Simulation summary

With r²SCAN, we obtain for Ga3 P2 Sb1 in I$\bar{4}$m2 (+0.8% biaxial strain parallel to (001)) a computed E$_g$^dir of 0.784 eV. Experiment gives Ga3 P2 Sb1 (alloy, F-43m) a band gap of 1.65 eV (film).

Calculations on ordered Sn$_{0.5}$Ge$_{0.5}$ in P$\bar{3}$m1 (4 GPa) with vdW-DF3-opt1 (remark: without LO-TO splitting) yield a highest-frequency Γ mode without LO–TO splitting of 251 cm⁻¹.

With GGA-PBEsol, we obtain for Mo1 N1 Ti1 in P4/mmm an elastic modulus C$_{13}$ of 161.6 GPa, an elastic modulus C$_{33}$ of 569.9 GPa, an elastic modulus C$_{44}$ of 94.70 GPa, a direction-averaged ω$_p$ of 6.361 eV, an ω$_p$ (basal plane) of 6.777 eV and a ħω_p,c of 5.433 eV.

Calculations on Co1 Ni2 Pt2 in I4mm with LDA (VWN) yield a computed band-gap energy of 0.00 eV.

With r2SCAN+rVV10, we obtain for I2 O2 Pb2 Sr1 in C2/m (+2% biaxial strain parallel to (001)) a strain energy E$_s$ of 4.413 meV per atom and an average in-plane stress (tensile positive) of 1.252 GPa.

Calculations on LaScPt2Ge2 in P-3m1 with GGA-PBEsol yield a formation energy of -1.13 eV/atom.

Calculations on Mg1 S2 Se1 Zn2 in I$\bar{4}$m2 with GGA-PBEsol yield a direction-averaged hole mass m$_h$ (harmonic mean) of 0.409 m0, a Hill-averaged shear modulus G$_H$ of 25.66 GPa, an isotropic Young's modulus in the Voigt–Reuss–Hill (VRH) scheme of 68.28 GPa, an elastic modulus C$_{11}$ of 111.1 GPa and an elastic modulus C$_{12}$ of 33.93 GPa.

Calculations on Ga3 Ge3 S1 Sb3 Se2 in P31m with rVV10 yield a bulk elastic modulus of 33 GPa.

With r²SCAN, we obtain for ordered MgS$_{0.25}$Se$_{0.75}$ in Pm$\bar{3}$m (under uniaxial strain of -0.8% in the [110] direction) a strain energy E$_s$ of 0.499 meV per atom and a tension-positive uniaxial stress of -0.991 GPa.

With GGA-PBEsol, we obtain for Al1 Ga1 Pt5 in P4/mmm a bulk elastic modulus of 212 GPa.

Calculations on Cu1 Ge1 Hf1 Si1 in P4/nmm with r2SCAN+SOC yield a cell volume per atom of 15.6 A^3/atom.

Calculations on Cl1 Lu1 Te1 in P4/nmm with rMS-RPBEl yield an electron effective mass of 0.36 m0.